DFT results

compound	symmetry	case	functional	remark	result	experiment
intermetallic Cu$_5$In	C2/m	+1.5% (001) biaxial strain	r2SCAN	without LO-TO splitting	highest Γ-point phonon frequency 233 1/cm	-
ordered Mg$_{0.5}$Zn$_{0.5}$S	P3m1	(0001) plane strained biaxially by +2.4%, remaining dimensions unchanged	WC	-	computed band gap E$_g$ 2.3 eV	-
hafnium tin oxide (HfSn$_3$O$_8$)	P2/m	-	optB86b-vdW	doubtful: it includes the strain energy of another functional's geometry	E$_f$ -2.3 eV/atom	-
hafnium tantalum silicide (HfTaSi)	P4/nmm	-	PET-OMat-S (machine-learned potential)	-	single-crystal elastic constant C44 81.26 GPa; Poisson's ratio from the Hill-averaged bulk and shear moduli 0.328	-
intermetallic Ca$_2$Pd$_2$Mg	Immm	-	r2SCAN+D3(BJ)-ATM	-	volume 22 A^3/atom	-
Hf4C3N	Cmmm	-	HSE06	-	computed band gap E$_g$ 0.0 eV	-
intermetallic Ta$_5$Bi	Cmmm	-	LDA	-	DOS near E$_F$ (about ±0.4 eV) 0.762 states/eV per atom	-
Ta	Im$\bar{3}$m	ε = +2% along [001], all other strain components zero	BEEF-vdW	-	basal-plane ρλ 4.374 10⁻¹⁶ Ω m²; ρλ product along [001] 4.593 10⁻¹⁶ Ω m²; strain energy E$_s$ 5.206 meV atom⁻¹; axial stress under uniaxial loading (tensile positive) 4.753 GPa	-
Mg6Ga2N	Fm-3m	-	LDA	-	DOS near E$_F$ (about ±0.2 eV) 0.429 states/eV per atom	-
In2Ga3N5	Imm2	-	r2SCAN	-	harmonic mean of the directional hole effective masses 0.921 m_0; G$_{VRH}$ 83.35 GPa; Young's modulus (Voigt–Reuss–Hill average) 214.6 GPa; Poisson's ratio from the Hill-averaged bulk and shear moduli 0.287; empirical Vickers hardness estimate 12.59 GPa	-
ordered YSc$_{0.5}$Ga$_{0.5}$N$_2$	R3m	-	PBEsol	without LO-TO splitting	highest Γ-point phonon frequency 606 1/cm	-
PbCdSSe	P63mc	on the lattice of HgCdSSe	BEEF-vdW	without LO-TO splitting	highest Γ-point phonon frequency 312 1/cm	-
ZnGa$_2$Te$_2$Se$_2$	C2	-	r2SCAN	-	volume 28 A^3/atom	-
magnesium aluminum oxide (Mg$_3$Al$_2$O$_6$)	R3m	-	LDA	-	harmonic mean of the directional hole effective masses 3.308 m_0	-
BeMg3Te4	Cm	-1% uniaxial strain along [010]	HSE06	-	computed band gap E$_g$ 3.1 eV	-
wurtzite-derived BeSiN$_2$	-	P = 10 GPa	PBEsol	-	static k value 8	-
In4GaAs5	Imm2	-	HSE06	-	computed minimum vertical band gap 0.428 eV; harmonic mean of the directional hole effective masses 0.071 m_0	Ga0.2In0.8As (alloy, F-43m): band gap = 0.51 eV (film, 300 K, direct; epitaxial single crystal on (100) GaAs, n = 1e17-1e18 cm-3, electroreflectance)
lead titanium oxide (PbTi$_4$O$_9$)	C2	-	PBEsol	-	bulk modulus B 78 GPa	-
AgInGa$_4$S$_4$Se$_4$	P$\bar{4}$2m	-	HSE06	-	computed band gap E$_g$ 1.3 eV	-
SnGeSe4	C2	-3% uniaxial strain along [100], other dimensions held	r2SCANh	-	computed minimum vertical band gap 2.415 eV; strain energy E$_s$ 2.276 meV atom⁻¹; axial stress under uniaxial loading (tensile positive) -0.837 GPa	-
LiAg2Al	Fm-3m	-	r2SCAN	-	volume 16 A^3/atom	volume = 15.74 Å³/atom (diffraction)
intermetallic Mg$_3$NbIr$_4$	P4/mmm	-	HSE06	-	DOS near E$_F$ (about ±0.2 eV) 0.191 states/eV per atom	-
MoRu2Ni	P-6m2	at 6 GPa	MS1	-	DOS near E$_F$ (about ±0.2 eV) 1.175 states/eV per atom; average band velocity magnitude at E$_F$ 3.374 10⁵ m/s	-
francium potassium lanthanum iodide (Fr$_2$KLaI$_6$)	Fm$\bar{3}$m	-	r2SCAN	-	computed minimum vertical band gap 3.713 eV	-
SnPbGe$_3$Si$_3$	Pm	-	SOGGA	-	E$_f$ 0.2 eV/atom	-
In$_5$N$_4$P	R3m	under uniaxial strain of -2.25% in the [0001] direction	HSE06	-	volume 17 A^3/atom	-
yttrium gallium aluminum nitride (YGa$_4$AlN$_6$)	P3m1	-	r2SCAN	-	lattice parameter a 3.250 Å; lattice constant c 16.04 Å; calculated density 5.421 g/cm3; average distance from each atom to its closest neighbor 1.958 Å	-
ordered Hg$_{0.4}$Zn$_{0.6}$Se$_{0.8}$Te$_{0.2}$	R3m	-	r2SCAN	without LO-TO splitting	highest Γ-point phonon frequency 229 1/cm	-
scandium nitride (Sc$_2$N)	I4$_1$/amd	-	r2SCAN+rVV10	doubtful: it includes the strain energy of another functional's geometry	E$_f$ -1.5 eV/atom	-
intermetallic Sc$_2$PdAg	P4/mmm	-	MACE-MPA-0 (machine-learned potential)	-	volume 19 A^3/atom	-
hafnium tin sulfide (HfSn$_2$S$_6$)	R$\bar{3}$	-	rVV10	-	volume 24 A^3/atom	-
ordered GeS$_{0.5}$Se$_{0.25}$Te$_{0.25}$	Cm	P = 0.5 GPa	LDA	-	volume 21 A^3/atom	-